Simulation summary

| crystal | space group | system | theory | remark | result | lab value |
|---|---|---|---|---|---|---|
| CeNi2Ge2 | I4/mmm | (100) surface, 6.1 Å film | DFT-PBEsol | - | mean distance to the nearest neighbour 2.435 Å; distance between the film's outermost nuclei 4.318 Å; shortest distance between two atoms 2.249 Å | - |
| PbGe3 | P-4m2, No. 115 | arsenic on the lead site, substitution level 1/8 | SevenNet-0 (machine-learned potential) | - | substitution energy -0.42 eV | - |
| calcite calcium carbonate | R-3c, No. 167 | - | DFT-PBEsol | - | calculated band gap 5.00 eV | - |
| ScB7N8 | Cm, No. 8 | neutral nitrogen vacancy (site 7 of 8), 48-atom supercell | DFT-r2SCAN | - | largest spin moment on one atom 0.119 μB | - |
| Hg3SeTe2(100) surface | I-4m2, No. 119 | film 6.8 angstroms in thickness | DFT-r2SCAN | - | ionization energy 5.16 eV | - |
| TaNbC2(110) surface | P4/mmm, No. 123 | film 11.2 angstroms in thickness | DFT-PBE | - | mean distance to the nearest neighbour 2.182 Å; distance between the film's outermost nuclei 9.116 Å; shortest distance between two atoms 2.104 Å | - |
| Li4SeSO8 | P-1 | - | r2SCAN+rVV10 | doubtful: it includes the strain energy of another functional's geometry | energy of mixing from Li2SO4 and Li2SeO4 in the P21/c structure 2.676 meV/atom | - |
| zinc-blende aluminum nitride | - | - | PET-OMAD-S (machine-learned potential) | - | volume 10.5 Å³ per atom | AlN (P63mc): volume 10.43 Å³/atom (diffraction) |
| Pt4Se3S3Te2 | - | sheet | WC | - | calculated band gap 0.15 eV | - |
| BiGaRu2(001) surface | P21, No. 4 | film 5.1 angstroms in thickness | DFT-PBE | doubtful: it includes the strain energy of another functional's geometry | surface energy 0.43 J/m² | - |
| PdZnMg2(110) surface | Fm-3m, No. 225 | film 9.1 angstroms in thickness | DFT-PBE | - | mean distance to the nearest neighbour 2.736 Å; distance between the film's outermost nuclei 7.365 Å; shortest distance between two atoms 2.692 Å | - |
| ZnSnAs2 (zinc tin arsenide) | P3m1, No. 156 | (11-20) surface plane, film 4.2 angstroms in thickness | PET-MAD-S 1.6 (machine-learned potential) | - | surface energy 0.50 J/m² | - |
| Al2In2BAs5(010) surface | Cm, No. 8 | film 6.0 angstroms in thickness | DFT (LDA) | - | ionization energy 5.14 eV | - |
| HfZrO4 (HZO) | P21, No. 4 | neutral hafnium self-interstitial, 24-atom supercell | HSE06@PBE | - | calculated widest gap near the Fermi level 3.286 eV; calculated gap between filled and empty levels 0.843 eV | - |
| Be3Na2S4 | P-6m2, No. 187 | - | PBE+D3 | - | calculated widest gap near the Fermi level 2.461 eV; calculated gap between filled and empty levels 2.461 eV | - |
| BiSbSe2Te | - | neutral Bi-on-Te antisite (next to 4 Bi and 2 Sb) in a sheet, 20-atom cell | DFT (LDA) | - | electron affinity 5.54 eV | - |
| Ge3Si3N8 | Pm, No. 6 | - | DFT (LDA) | - | lattice constant a 7.785 Å; lattice constant b 2.983 Å; lattice constant c 7.817 Å | - |
| ZrHf2Se6 | P-3m1, No. 164 | neutral hafnium-on-zirconium antisite, 36-atom supercell, referenced to the pure elements | PBE+D3(BJ) | - | formation energy 0.05 eV | - |
| ZnCdSSe(11-20) surface | P3m1, No. 156 | film 8.2 angstroms in thickness | PBEsol+D3(BJ) | - | ionization energy 6.03 eV | - |
| HfTi3N4 | Cmmm | - | rev-vdW-DF2 | - | density of states within about 0.4 eV of the Fermi level 0.402 states/eV per atom | - |
| NiPtSi2(100) surface | Pmn21, No. 31 | film 5.3 angstroms in thickness | DFT-PBE | - | density of states within about 0.2 eV of the Fermi level 0.460 states/eV per atom | - |
| NbTaN2(10-10) surface | P-3m1, No. 164 | film 7.6 angstroms in thickness | DFT-PBEsol | - | density of states within about 0.2 eV of the Fermi level 0.480 states/eV per atom | - |
| In4S5Se | C2 | Ge substituting for In (site 2 of 2), 1 in 16 | DFT-r2SCAN | - | lattice constant a 11.53 Å; lattice constant b 6.625 Å; lattice constant c 7.139 Å; mean distance from the doped site to its 6 nearest neighbours 2.590 Å; change in volume per atom -0.405 % | - |
| BiCuOTe(100) surface | P4/nmm, No. 129 | film 8.1 angstroms in thickness | DFT-PBE | - | ionization energy 3.85 eV | - |